Computed values

rutile tin dioxide by PBE => computed VBM–CBM gap 0.78 eV; vs experiment: band gap = 3.7 eV (n-type)
NaLiNb2O6 [R3], -0.75% biaxial strain in the (11-20) plane by HSE06@PBE => computed VBM–CBM gap 5.04 eV
CuAu-type In₀.₅Ga₀.₅P by HSE06@PBE => computed VBM–CBM gap 1.75 eV; vs experiment: In0.5Ga0.5P (alloy, F-43m): band gap = 1.9 eV (298 K, direct, random alloy (disordered Ga/In))
FeSi-type RuSi [P213], at 3 GPa by GW (G0W0 from PBE) (remark: doubtful: the step to a band edge, which was taken from another method's bands, may not hold here) => computed VBM–CBM gap 0.36 eV; vs experiment: RuSi (P213) at ambient pressure: band gap = 0.26 eV (electrical transport)
monoclinic NaOH [P21/m], -3% uniaxial strain along [100], other dimensions held by HSE06@PBE => computed VBM–CBM gap 4.63 eV
zinc telluride [F4̄3m], +1.2% (001) biaxial strain by PBEsol+D3 => computed VBM–CBM gap 0.89 eV; vs experiment: unstrained ZnTe (cubic, F-43m): band gap = 2.2 eV (298 K)
ordered Ge₀.₅Si₂.₅N₄ [I4̄], pressurized to 8 GPa by PBE0@PBE => computed VBM–CBM gap 6.05 eV
β-silicon nitride, (0001) biaxial strain, ε_∥ = +1.5%, ε_⊥ = 0 by PBEsol => computed VBM–CBM gap 4.19 eV; vs experiment: unstrained Si3N4 (amorphous): band gap = 5.0 eV (approximate value)
Au₂CuInSn₄ [P2/m], uniaxial [100] strain of +2.25% by PBEsol => computed VBM–CBM gap 0.00 eV
sodium thallide [Fd3̄m], +3% (110) biaxial strain by PBEsol => computed VBM–CBM gap 0.00 eV
CSi₄ [C2] by HSE06@PBE => computed VBM–CBM gap 1.04 eV; vs experiment: Si0.8C0.2 (alloy, amorphous): band gap = 2.0 eV (film, plasma-deposited from SiH4 and C2H4)
GeSi7 [I-42m] by PBEsol => computed VBM–CBM gap 0.40 eV
C49 TiSi2 [Cmcm], +1% biaxial strain in the (010) plane by vdW-DF-C09 => computed VBM–CBM gap 0.00 eV; vs experiment: unstrained TiSi2 (C49, Cmcm): band gap = 0 eV (metallic, no gap)
Pd₄Y₃ [R3̄] by LAK => computed VBM–CBM gap 0.00 eV
vacancy-ordered double perovskite cesium platinum iodide by optB88-vdW => computed VBM–CBM gap 0.25 eV; vs experiment: band gap = 1.3 eV (powder, experimental gap)
ordered Si₀.₅Ge₂.₅P₄ [Pm], pressurized to 3 GPa by PBEsol => computed VBM–CBM gap 0.00 eV